Within optB88-vdW, TaNbWS₆ (space group Cm) (remark: doubtful: it includes the strain energy of another functional's geometry) is found to have a formation energy of -1.15 eV per atom.
Within DFT (PBE), YInN₂ (space group P4/mmm) is found to have a formation energy of -0.68 eV per atom.
As measured, CsI3 (Pnma) has a formation enthalpy of -361.9 kJ/mol (298.15 K, National Bureau of Standards evaluation of measurements). CsI3 (space group Pnma) was studied in DFT (PBE), where its formation energy equals -1.00 eV per atom.
NbMoAs₂ (space group P6̄m2) was studied in SevenNet-l3i5 (machine-learned potential), where its formation energy equals -0.17 eV per atom.
Within SevenNet-l3i5+D3(BJ) (machine-learned potential), ZrGeSi₄N₈ (space group P1) is found to have a formation energy of -0.94 eV per atom.
Al₂InGa₃As₆ (space group P31m) was studied in DFT (PBEsol), where its formation energy equals -0.32 eV per atom.
Ge₂PBr (space group Pmn2₁) was studied in DFT (PBE) (remark: doubtful: it includes the strain energy of another functional's geometry), where its formation energy equals -0.25 eV per atom.
Within DFT (PBE), zinc metastannate (space group Ibam) is found to have a formation energy of -1.34 eV per atom.
TiAlGa₂O₆ (space group R3) was studied in DFT (PBEsol), where its formation energy equals -2.44 eV per atom.
Within DFT (r2SCAN), hafnium ditelluride (space group P3̄m1) (remark: doubtful: it includes the strain energy of another functional's geometry) is found to have a formation energy of -0.96 eV per atom.
Within DFT (LDA), WGeSi (space group I4mm) (remark: doubtful: it includes the strain energy of another functional's geometry) is found to have a formation energy of -0.19 eV per atom.
In the lab, AlN (hexagonal, P63mc) shows a formation enthalpy of -318.6 kJ/mol. AlN (space group Fm-3m) was studied in PBE+D4 (remark: doubtful: it includes the strain energy of another functional's geometry), where its formation energy equals -1.43 eV per atom.
Within DFT (PBEsol), CsPbBrCl2 (space group P4/mmm) is found to have a formation energy of -1.50 eV per atom.
Within DFT (PBE), HfZrC2 (space group R-3m) is found to have a formation energy of -0.96 eV per atom.
Pd3PtSiGe3 (space group Imm2) was studied in DFT (LDA) (remark: doubtful: it includes the strain energy of another functional's geometry), where its formation energy equals -0.47 eV per atom.
Within PET-MAD-S 1.6 (machine-learned potential), ScCu₂N₂I (space group P6̄m2) is found to have a formation energy of -0.26 eV per atom.
Within DFT (PBE), Y₂Sc₄InGaN₈ (space group Pm) (remark: doubtful: it includes the strain energy of another functional's geometry) is found to have a formation energy of -1.53 eV per atom.
Within PET-OMAD-S (machine-learned potential), NbSSe (space group P6₃mc) (remark: doubtful: it includes the strain energy of another functional's geometry) is found to have a formation energy of -1.00 eV per atom.
Within r²SCAN+rVV10, LuAl₃ (space group P6₃/mmc) (remark: doubtful: it includes the strain energy of another functional's geometry) is found to have a formation energy of -0.43 eV per atom.
Measurements on Li3PO4 (Pmn21) find a formation enthalpy of -2096 kJ/mol (powder, 298.15 K, evaluated thermochemical data). Within PBE+D3(BJ), beta-Li3PO4 (space group Pmn21) (remark: doubtful: it includes the strain energy of another functional's geometry) is found to have a formation energy of -2.47 eV per atom.
In the lab, Cs2SiF6 (Fm-3m) shows a formation enthalpy of -2801 kJ/mol (298 K). Within DFT (LDA), cesium hexafluorosilicate (space group Fm3̄m) is found to have a formation energy of -3.42 eV per atom.
Sc₂TaNbO₈ (space group Immm) was studied in DFT (PBEsol), where its formation energy equals -3.18 eV per atom.
SnGeO4 (space group I41md) was studied in DFT (PBEsol), where its formation energy equals -1.74 eV per atom.
Within DFT (PBEsol), Ta₅NbFe₇ (space group R3m) is found to have a formation energy of -0.23 eV per atom.
Within DFT (LDA), beta-Cu2HgI4 (space group I-42m) (remark: doubtful: it includes the strain energy of another functional's geometry) is found to have a formation energy of -0.43 eV per atom.
Within DFT (r2SCAN), CuSn₄ (space group Ccce) (remark: doubtful: it includes the strain energy of another functional's geometry) is found to have a formation energy of 0.13 eV per atom.
In₄N₃Cl₃ (space group Cm) was studied in r²SCAN+rVV10 (remark: doubtful: it includes the strain energy of another functional's geometry), where its formation energy equals -0.35 eV per atom.
AlGa3O6 (space group Cm) was studied in DFT (LDA), where its formation energy equals -2.44 eV per atom.
A sheet of ZrPtSe4 was studied in DFT (PBE), where its formation energy equals -0.81 eV per atom.
Within PET-OMat-S (machine-learned potential), Ni₃Sb₄ (space group C2/m) is found to have a formation energy of -0.14 eV per atom.
Within r²SCAN+rVV10, YSc2Al3N6 (space group Cm) is found to have a formation energy of -1.62 eV per atom.
Within SevenNet-l3i5 (machine-learned potential), TiSi2O6 (space group C222) is found to have a formation energy of -2.86 eV per atom.